Computed values

We ran DFT-r2SCAN on Nb15Mn16Be in Fm-3m and found that its magnetic moment is 0.00 μB per atom.

When Mn7VSi16O40 in P1 is calculated with r²SCAN+U, the cell volume per atom is 9.7 Å³ per atom.

When the barium mercury selenide Ba2HgSe2 in P4/nmm, tetragonal is calculated with r²SCAN+rVV10, the bulk modulus K is 35 GPa.

When Na2PtAu3 intermetallic in R-3m, rhombohedral is calculated with DFT-r2SCAN, the cell volume per atom is 19.5 Å³ per atom.

When BaCaMg2Nb2N6 in Pmmn is calculated with DFT-HSE06, the calculated VBM–CBM gap is 1.83 eV.

When ordered K0.5Na0.5SrTiTaN4 in Pm, monoclinic is calculated with DFT-r2SCAN, the cell volume per atom is 15.3 Å³ per atom.

We ran r²SCAN+U on the thallium tungsten oxide Tl4WO5 in I4, tetragonal and found that its static dielectric constant is 36.9.

When the manganese oxide Mn15O16 in P4/mmm, tetragonal is calculated with r²SCAN+U (remark: the magnetic order is undecided), the magnetic moment is 0.10 μB per atom.

When the barium tin oxide BaSn2O5 in Cmcm, orthorhombic is calculated with DFT-HSE06, the magnetic moment is 0.00 μB per atom.

When the (111) surface of BaPdPtTlIn in P4/nmm is calculated with DFT-r2SCAN, the E_vac − EF is 3.34 eV.

We ran DFT-HSE06 on the lanthanum beryllium aluminum oxide La3BeAlO7 in P63, hexagonal and found that its calculated min. direct gap is 6.10 eV.

When Ni(NO3)2 (nickelous nitrate) in Pa-3, cubic is calculated with r²SCAN+U, the cell volume per atom is 11.3 Å³ per atom. In experiments on it, the volume is 10.85 Å³/atom (diffraction).

We ran HSE06+D3 on K2SeS4 in P212121, orthorhombic and found that its magnetic moment is 0.00 μB per atom.

When Mo2Pt in C2/m is calculated with DFT-r2SCAN, the magnetic moment is 0.00 μB per atom.

When the chromium germanide CrGe2 in I4/mcm, tetragonal is calculated with DFT-PBEsol, the cell volume per atom is 14.3 Å³ per atom.

We ran r²SCAN+rVV10 on the mercury aluminum sulfide HgAl2S4 in P-42c, tetragonal and found that its magnetic moment is 0.00 μB per atom.